Q: What does DFT-PBEsol give for Y2AuPt3 (P4mm) (remark: without LO-TO splitting)?
A: The highest phonon wavenumber at q = 0 (without LO–TO splitting) is 179 1/cm.

Q: What does PET-MAD-S 1.6 (machine-learned potential) give for Sn3GePb10 (R3m) (remark: without LO-TO splitting)?
A: The highest phonon wavenumber at q = 0 (without LO–TO splitting) is 173 1/cm.

Q: What does EAM (force field) give for Al4Cu5Pt (#156) (remark: without LO-TO splitting)?
A: The highest phonon wavenumber at q = 0 (without LO–TO splitting) is 281 1/cm.

Task: estimate the DFT-PBEsol result for TaVCo (P4/nbm) (remark: without LO-TO splitting).
Answer: highest phonon wavenumber at q = 0 (without LO–TO splitting) 374 1/cm

Q: What does PET-OMat-S (machine-learned potential) give for Co6Ge4Pt (#156) (remark: without LO-TO splitting)?
A: The highest phonon wavenumber at q = 0 (without LO–TO splitting) is 308 1/cm.

Q: What does SevenNet-l3i5 (machine-learned potential) give for a 2D sheet of indium monoselenide (remark: without LO-TO splitting)?
A: The highest phonon wavenumber at q = 0 (without LO–TO splitting) is 204 1/cm.

Task: estimate the DFT-PBEsol result for Co5NiPt4 (#47) (remark: without LO-TO splitting).
Answer: highest phonon wavenumber at q = 0 (without LO–TO splitting) 266 1/cm

Task: estimate the PET-OMat-S (machine-learned potential) result for ordered CsRbCuP0.5As0.5 (#6) (remark: without LO-TO splitting).
Answer: highest phonon wavenumber at q = 0 (without LO–TO splitting) 323 1/cm

Task: estimate the Stillinger-Weber (force field) result for Cd7Se6Te (#160) (remark: without LO-TO splitting).
Answer: highest phonon wavenumber at q = 0 (without LO–TO splitting) 256 1/cm

Task: estimate the DFT-PBEsol result for Hg3S2Te (#186) (remark: without LO-TO splitting).
Answer: highest phonon wavenumber at q = 0 (without LO–TO splitting) 267 1/cm

Task: estimate the PET-OMAD-S (machine-learned potential) result for AuH2KS2 (#6) (remark: without LO-TO splitting).
Answer: highest phonon wavenumber at q = 0 (without LO–TO splitting) 2494 1/cm

Q: What does MACE-MPA-0 (machine-learned potential) give for PbTiSe3 (Amm2) (remark: without LO-TO splitting)?
A: The highest phonon wavenumber at q = 0 (without LO–TO splitting) is 236 1/cm.

Q: What does PET-OMat-S (machine-learned potential) give for Cr5Ta3 (#65) (remark: without LO-TO splitting)?
A: The highest phonon wavenumber at q = 0 (without LO–TO splitting) is 290 1/cm.

Task: estimate the HSE06+D3 result for carbon dioxide (#62) (at 2 GPa) (remark: without LO-TO splitting).
Answer: highest phonon wavenumber at q = 0 (without LO–TO splitting) 2491 1/cm
Experiment gives CO2 (alpha-CO2 (cubic), Pa-3) a highest zone-centre phonon of 2344 cm⁻¹ (film, 65 K, infrared transmission spectroscopy).

Task: estimate the SevenNet-0 (machine-learned potential) result for Co7Ir2Y3 (#166) (remark: without LO-TO splitting).
Answer: highest phonon wavenumber at q = 0 (without LO–TO splitting) 234 1/cm

Task: estimate the rigid-ion Morse (force field) result for Sr3NiO4 (R-3c) (remark: without LO-TO splitting).
Answer: highest phonon wavenumber at q = 0 (without LO–TO splitting) 657 1/cm

Q: What does r²SCAN+D3(BJ) give for montroydite (HgO) (Pnma) (+1.5% uniaxial strain along [100], other dimensions held) (remark: without LO-TO splitting)?
A: The highest phonon wavenumber at q = 0 (without LO–TO splitting) is 584 1/cm.

Q: What does DFT (r2SCAN) give for Co5Fe2Ni (#139) (remark: without LO-TO splitting)?
A: The highest phonon wavenumber at q = 0 (without LO–TO splitting) is 314 1/cm.

Q: What does PET-OMat-S (machine-learned potential) give for Mg3O8P2 (#64) (remark: without LO-TO splitting)?
A: The highest phonon wavenumber at q = 0 (without LO–TO splitting) is 1052 1/cm.

Task: estimate the BEEF-vdW result for Co2AlGe (Fm-3m) (remark: without LO-TO splitting).
Answer: highest phonon wavenumber at q = 0 (without LO–TO splitting) 319 1/cm

Q: What does PET-OMat-S (machine-learned potential) give for LaY2Zn6Al6 (Fmmm) (remark: without LO-TO splitting)?
A: The highest phonon wavenumber at q = 0 (without LO–TO splitting) is 293 1/cm.

Q: What does SevenNet-l3i5 (machine-learned potential) give for Ge6MnNi4 (#121) (remark: without LO-TO splitting)?
A: The highest phonon wavenumber at q = 0 (without LO–TO splitting) is 296 1/cm.

Q: What does PET-OMat-S+D3(BJ) (machine-learned potential) give for HfZr3S3Se5 (Cm) (remark: without LO-TO splitting)?
A: The highest phonon wavenumber at q = 0 (without LO–TO splitting) is 317 1/cm.

Task: estimate the PET-OMAD-S (machine-learned potential) result for Ta2NbW2V4 (C2/m) (remark: without LO-TO splitting).
Answer: highest phonon wavenumber at q = 0 (without LO–TO splitting) 256 1/cm

Task: estimate the SevenNet-0 (machine-learned potential) result for Rb2AgCuTe2 (P-6m2) (remark: without LO-TO splitting).
Answer: highest phonon wavenumber at q = 0 (without LO–TO splitting) 160 1/cm

Q: What does SevenNet-0 (machine-learned potential) give for CaIrGaSn (Cmc21) (remark: without LO-TO splitting)?
A: The highest phonon wavenumber at q = 0 (without LO–TO splitting) is 190 1/cm.

Task: estimate the rVV10 result for monoclinic benzene (C6H6) (at 1.5 GPa) (remark: without LO-TO splitting).
Answer: highest phonon wavenumber at q = 0 (without LO–TO splitting) 3131 1/cm

Task: estimate the DFT-PBEsol result for Co2CuW (#139) (remark: without LO-TO splitting).
Answer: highest phonon wavenumber at q = 0 (without LO–TO splitting) 261 1/cm

Q: What does PET-OMAD-S (machine-learned potential) give for Al3GeNa4 (#25) (remark: without LO-TO splitting)?
A: The highest phonon wavenumber at q = 0 (without LO–TO splitting) is 334 1/cm.

Task: estimate the DFT-PBEsol result for SrCa3Cu4 (P3m1) (remark: without LO-TO splitting).
Answer: highest phonon wavenumber at q = 0 (without LO–TO splitting) 214 1/cm

Q: What does DFT-PBEsol give for IrMoTaV (#216) (remark: without LO-TO splitting)?
A: The highest phonon wavenumber at q = 0 (without LO–TO splitting) is 225 1/cm.

Q: What does PET-MAD-S 1.6+D3(BJ) (machine-learned potential) give for BiFTe (#186) (remark: without LO-TO splitting)?
A: The highest phonon wavenumber at q = 0 (without LO–TO splitting) is 214 1/cm.